Task: estimate the HSE06 result for GaPtZr4(101) surface (No. 124) (slab thickness = 8.4 Å) (remark: doubtful: it includes the strain energy of another functional's geometry).
Answer: E_surf 1.77 J/m2

Task: estimate the r2SCAN result for InCu3Ag2 (No. 8) (remark: doubtful: it relaxed to a cell whose proportions differ from the given one's by over 8%).
Answer: min. optical phonon freq. at Γ (imag. as negative) 50.26 1/cm

Q: What does BEEF-vdW give for CoRhLa6 (No. 148)?
A: The calculated energy band gap is 0.00 eV.

Q: What does r2SCAN give for TiTa4NbGe3 (R3) (remark: doubtful: the cell and its end members may not have kept one structure)?
A: The ΔE_mix vs. R3 TiNb5Ge3 and R3 TiTa5Ge3 is 3.232 meV per atom.

Task: estimate the HSE06 result for ZnMg4Sr5(101) surface (No. 123) (slab thickness = 4.0 Å).
Answer: calculated energy band gap 0.00 eV

Task: estimate the LDA result for GaNi2Mg (No. 123) (remark: doubtful: it includes the strain energy of another functional's geometry).
Answer: formation enthalpy -0.35 eV per atom

Q: What does r2SCAN give for Ir3VCa2(10-10) surface (No. 194) (slab thickness = 14.2 Å)?
A: The E_surf is 1.60 J/m2.

Q: What does PBEsol give for SnAg2MgTe3Se (No. 8)?
A: The ΔE_mix vs. I-42m MgAg2SnTe4 and I-42m MgAg2SnSe4 is 4.872 meV per atom.

Task: estimate the r2SCAN result for a neutral missing Li atom (V_Li) in Li2K2SSe (No. 99) (24 atoms/cell).
Answer: net spin magnetisation per cell 1 Bohr magnetons and highest spin magnetic moment among all atomic sites 0.192 Bohr magnetons

Task: estimate the N12-SX result for β-strontium carbodiimide(11-20) surface (slab thickness = 3.9 Å).
Answer: electron affinity 1.47 eV

Task: estimate the r2SCAN result for Sc6Te3S2 (No. 5).
Answer: DOS within ~0.4 eV of E_F 0.613 states/eV per atom, Hill shear modulus 30.30 GPa, Hill-averaged Young's modulus 78.78 GPa, Hill-averaged Poisson ratio 0.300, longitudinal acoustic velocity (polycrystalline average) 4.797 km/s and transverse elastic wave velocity in the polycrystal 2.563 km/s

Q: What does r2SCAN give for Ni9TiSb2 (No. 123)?
A: The DOS within ~0.4 eV of E_F is 0.631 states/eV per atom.

Q: What does HSE06 give for the (100) surface of Ca2CrN3 (P-1) (9.4 Å film)?
A: The calculated energy band gap is 1.87 eV.

Task: estimate the PBEsol result for PtGe2 (P21/c).
Answer: average volume per atom 18.1 Å³/atom
Experimentally, PtGe2 (Pnnm) has a volume of 17.39 Å³/atom (diffraction).

Q: What does r2SCAN give for RhLaSiN(100) surface (No. 129) (slab thickness = 4.0 Å)?
A: The calculated energy band gap is 0.00 eV.

Task: estimate the PBEsol result for YZr5Zn6 (Immm).
Answer: DOS within ~0.4 eV of E_F 0.692 states/eV per atom, Hill shear modulus 39.39 GPa, Hill-averaged Young's modulus 105.2 GPa, Hill-averaged Poisson ratio 0.336, longitudinal acoustic velocity (polycrystalline average) 4.751 km/s and transverse elastic wave velocity in the polycrystal 2.363 km/s